Calculated properties

DFT (LDA) predicts that tetragonal lanthanum arsenate (space group I4_1/amd) has an ε(0) of 11.

r²SCAN+D3(BJ)-ATM predicts that rhombohedral ordered Ba0.5Sr0.5TiO3 (space group R3m) has an ε(0) of 87. In the lab, Ba0.5Sr0.5TiO3 (alloy, Pm-3m) shows a static permittivity of 1164 (ceramic, 298 K).

r²SCAN+D3(BJ) predicts that tetragonal ordered Hf0.25Zr0.75O2 (space group P-42m) (ε_biax = -3% in the (110) plane) has an ε(0) of 35.

DFT-PBE gives rock-salt SrTe (space group Fm-3m) (+2% uniaxial strain along [111]) an ε(0) of 12.

DFT-PBE predicts that ScCu2InO4 (space group P2/m) has an ε(0) of 12.

DFT-PBEsol gives rhombohedral ZnK4P2 (space group R-3m) (ε_biax = +3% in the (0001) plane) (remark: doubtful) an ε(0) of 9.

DFT-PBEsol gives tetragonal ordered K0.4Na0.6Br (space group I4/mmm) (lattice fixed to that of K2Na3Cl5) an ε(0) of 5.

DFT (LDA) gives wurtzite boron phosphide (P = 5 GPa) an ε(0) of 9. Experiment gives BP (cubic, F-43m) at ambient pressure a static permittivity of 11 (298 K).

DFT-PBEsol gives hexagonal aluminum phosphide (space group P6_3mc) (lattice fixed to that of AlAs) an ε(0) of 11. In experiments on unstrained AlP (zincblende, F-43m), the static permittivity is 9.8 (298 K).

DFT-PBE predicts that rhombohedral ordered AlP0.5As0.5 (space group R3m) (uniaxially strained by +1.5% along [0001]) has an ε(0) of 11.

DFT-PBE gives BaNaAgSnSe4 (space group C2) (at 4 GPa) (remark: doubtful) an ε(0) of 15.

DFT-PBE predicts that rhombohedral MgCaS2 (space group R-3m) has an ε(0) of 14.

DFT-PBEsol gives wurtzite aluminum nitride (ε_biax = -1.6% in the (10-10) plane) an ε(0) of 8. In the lab, unstrained AlN (wurtzite, P63mc) shows a static permittivity of 8.5 (approximate).

DFT-PBE predicts that orthorhombic titanium orthosilicate (space group Pnc2) has an ε(0) of 29. In experiments on Ti0.5Si0.5O2 (alloy), the static permittivity is 23 (sol-gel film calcined at 600 C, 0.5 kHz to 13 MHz, approximate).

PBE+D3(BJ) predicts that GeSiN2 (space group R3m) has an ε(0) of 10.

DFT-PBE gives rhombohedral potassium niobate (space group R3m) (uniaxially strained by -1% along [0001]) an ε(0) of 30. In experiments on unstrained KNbO3 (perovskite, Amm2), the static permittivity is 700 (298 K).

DFT-PBEsol predicts that Ca2VN3 (space group C2/c) (+2.25% biaxial strain in the (001) plane, other dimensions held) has an ε(0) of 19.

DFT-PBE predicts that anatase hafnium oxide (space group I4_1/amd) (ε_biax = -2% in the (001) plane) has an ε(0) of 12. Measurements on unstrained HfO2 (phase not stated) find a static permittivity of 25 (298 K).

DFT-PBEsol predicts that tetragonal In2AgLiTe4 (space group I-4) (remark: doubtful) has an ε(0) of 12.

DFT-PBEsol gives monoclinic ordered Mg0.75Zn0.25O (space group C2/m) an ε(0) of 13.

DFT-PBEsol gives tetragonal lanthanum oxyfluoride an ε(0) of 15.

DFT-PBEsol predicts that Cs2LiGaH4F2 (space group C2/m) has an ε(0) of 9.

DFT-PBEsol predicts that ScInN2 (space group R-3m) has an ε(0) of 43.

DFT-PBEsol predicts that Mg5ZnO6 (space group P31m) (at 10 GPa) has an ε(0) of 7.

DFT-PBE predicts that cubic ZnTlY3P4 (space group P-43m) has an ε(0) of 12.

DFT-PBE predicts that orthorhombic ordered Ge0.5Si0.5O2 (space group C222_1) has an ε(0) of 5.

DFT-PBEsol gives Ruddlesden-Popper strontium orthotitanate an ε(0) of 59. Measurements on it find a static permittivity of 37.4 (Ruddlesden-Popper n=1, ceramic, 300 K, dielectric measurement).

DFT-PBEsol gives trigonal ordered Sn0.5Si0.5C (space group P3m1) an ε(0) of 12.

DFT-PBEsol gives zinc-blende ZnSe (space group F-43m) (-1.5% biaxial strain in the (110) plane) (remark: doubtful) an ε(0) of 10. In experiments on unstrained ZnSe (F-43m), the static permittivity is 9.1 (unclamped).

PBE+D3(BJ) gives Hf2ZrS6 (space group P-3m1) an ε(0) of 33.

DFT-PBEsol predicts that trigonal ordered Cd0.5Zn0.5Se (space group P3m1) (remark: doubtful) has an ε(0) of 11.

DFT-r2SCAN gives monoclinic lanthanum disilicate (space group P2_1/m) (ε_biax = +0.5% in the (001) plane) an ε(0) of 11.